Calculated properties

crystal & space group & system & theory & remark & result & measured \\
\hline
Ga$_3$In$_3$As$_5$Sb & Pm & - & SevenNet-0 (machine-learned potential) & - & G$_{VRH}$ 19.01 GPa; VRH-averaged elastic modulus E 50.01 GPa; Poisson's ratio (Voigt–Reuss–Hill average) 0.316; empirical Vickers hardness estimate 2.870 GPa; polycrystalline longitudinal sound velocity 3.666 km s⁻¹; transverse elastic wave velocity in the polycrystal 1.903 km s⁻¹ & - \\
ordered Mg$_{0.25}$Zn$_{0.75}$Se$_{0.5}$Te$_{0.5}$ & Pm & - & MACE-MPA-0 (machine-learned potential) & - & G$_{VRH}$ 19.79 GPa; VRH-averaged elastic modulus E 51.79 GPa; Poisson's ratio (Voigt–Reuss–Hill average) 0.308; polycrystalline longitudinal sound velocity 3.873 km s⁻¹; transverse elastic wave velocity in the polycrystal 2.039 km s⁻¹; Θ$_D$ (elastic) 224.5 K & - \\
ZrSi$_3$Ge$_4$ & Cm & - & PET-MAD-S 1.6 (machine-learned potential) & - & G$_{VRH}$ 49.04 GPa; VRH-averaged elastic modulus E 122.0 GPa; Poisson's ratio (Voigt–Reuss–Hill average) 0.244; polycrystalline longitudinal sound velocity 5.306 km s⁻¹; transverse elastic wave velocity in the polycrystal 3.087 km s⁻¹; Θ$_D$ (elastic) 383.5 K & - \\
orthorhombic SiSe$_2$ & - & - & optB88-vdW & - & G$_{VRH}$ 7.35 GPa; VRH-averaged elastic modulus E 19.17 GPa & - \\
InHgPt & P3m1 & P3m1 atomic arrangement with 67% mixed pairs & PET-MAD-S 1.6 (machine-learned potential) & - & G$_{VRH}$ 13.82 GPa; VRH-averaged elastic modulus E 39.51 GPa; stiffness matrix element C11 109.9 GPa; stiffness matrix element C12 82.59 GPa; stiffness matrix element C13 85.52 GPa; stiffness matrix element C33 114.1 GPa & - \\
Cs2ScAgCl6 & P4/mmm & - & PET-OMat-S (machine-learned potential) & - & G$_{VRH}$ 9.01 GPa; VRH-averaged elastic modulus E 23.37 GPa; stiffness matrix element C11 24.39 GPa; stiffness matrix element C12 10.73 GPa; stiffness matrix element C13 15.43 GPa; stiffness matrix element C33 57.17 GPa & - \\
MgCl$_2$ & Pnnm & - & PET-OMAD-S (machine-learned potential) & - & G$_{VRH}$ 20.26 GPa; VRH-averaged elastic modulus E 50.32 GPa; Poisson's ratio (Voigt–Reuss–Hill average) 0.242; polycrystalline longitudinal sound velocity 4.915 km s⁻¹; transverse elastic wave velocity in the polycrystal 2.867 km s⁻¹; Θ$_D$ (elastic) 341.1 K & - \\
TiO$_2$(B) & C2/m & - & rigid-ion Morse (force field) & doubtful: it relaxed to a cell whose proportions differ from the given one's by over 8% & G$_{VRH}$ 49.22 GPa; VRH-averaged elastic modulus E 129.9 GPa & TiO2 (phase not stated): shear modulus 112 GPa, Young's modulus 280 GPa (typical, dense ceramic) \\
RuPdSi & P-62m & - & PET-OMat-S (machine-learned potential) & - & G$_{VRH}$ 53.18 GPa; VRH-averaged elastic modulus E 146.6 GPa; stiffness matrix element C11 258.9 GPa; stiffness matrix element C12 196.9 GPa; stiffness matrix element C13 172.9 GPa; stiffness matrix element C33 220.8 GPa & - \\
CdZn5O6 & P3m1 & on the lattice of MgZn5O6 & MACE-MPA-0 (machine-learned potential) & - & G$_{VRH}$ 28.28 GPa; VRH-averaged elastic modulus E 80.05 GPa; stiffness matrix element C11 197.6 GPa; stiffness matrix element C12 138.5 GPa; stiffness matrix element C13 130.8 GPa; stiffness matrix element C33 222.5 GPa & - \\
HO & P4$_1$2$_1$2 & - & r2SCAN+D3(BJ) & - & G$_{VRH}$ 19.06 GPa; VRH-averaged elastic modulus E 46.33 GPa; stiffness matrix element C11 70.04 GPa; stiffness matrix element C12 16.51 GPa; stiffness matrix element C13 12.82 GPa & - \\
Mg3ZnO4 & Cmmm & - & LDA & - & G$_{VRH}$ 120.7 GPa; VRH-averaged elastic modulus E 293.5 GPa; energy difference ΔE with respect to the P4/mmm phase -0.08 meV/atom; Poisson's ratio (Voigt–Reuss–Hill average) 0.216; polycrystalline longitudinal sound velocity 8.541 km s⁻¹ & - \\
rock-salt PbSe & Fm-3m & - & PET-OMAD-S (machine-learned potential) & - & G$_{VRH}$ 21.63 GPa; VRH-averaged elastic modulus E 56.38 GPa; stiffness matrix element C11 123.7 GPa; stiffness matrix element C12 9.79 GPa; stiffness matrix element C44 9.78 GPa; Poisson's ratio (Voigt–Reuss–Hill average) 0.303 & shear modulus 25.9 GPa (clausthalite), Young's modulus 66.9 GPa (clausthalite), C11 123.7 GPa (rock salt, 298 K), C12 19.3 GPa (rock salt, 298 K), C44 15.53 GPa (cubic, single crystal, 298 K), Poisson's ratio 0.29 (300 K, ultrasonic pulse-echo) \\
alpha-Fe & - & - & CHGNet 0.3.0 (machine-learned potential) & - & G$_{VRH}$ 25.63 GPa; VRH-averaged elastic modulus E 71.33 GPa; stiffness matrix element C11 111.3 GPa; stiffness matrix element C12 108.3 GPa; stiffness matrix element C44 78.39 GPa; Poisson's ratio (Voigt–Reuss–Hill average) 0.391 & shear modulus 81.4 GPa (polycrystal, 293 K, soft), Young's modulus 211.4 GPa (bcc), C11 230 GPa (single crystal, 300 K), C12 141 GPa (α, bcc, single crystal, 298 K), C44 116 GPa (α, 298 K), Poisson's ratio 0.29 (Armco iron) \\
SnCO$_4$ & I-4 & - & MACE-MPA-0+D3(BJ) (machine-learned potential) & - & G$_{VRH}$ 12.95 GPa; VRH-averaged elastic modulus E 34.74 GPa; stiffness matrix element C11 80.56 GPa; stiffness matrix element C12 12.92 GPa; stiffness matrix element C13 30.24 GPa; stiffness matrix element C33 36.16 GPa & - \\
Ge-I & - & - & PBE+D3(BJ) & - & G$_{VRH}$ 45.49 GPa; VRH-averaged elastic modulus E 110.0 GPa; stiffness matrix element C11 107.5 GPa; stiffness matrix element C12 40.73 GPa; stiffness matrix element C44 55.94 GPa; Poisson's ratio (Voigt–Reuss–Hill average) 0.209 & shear modulus 54.5 GPa (isotropic aggregate from single-crystal elastic data), Young's modulus 138 GPa, C11 128.5 GPa (single crystal, 298 K, adiabatic), C12 48.3 GPa (single crystal, 300 K), C44 67.1 GPa (at room temperature, by ultrasonic waves, on a single crystal), Poisson's ratio 0.27 (298 K) \\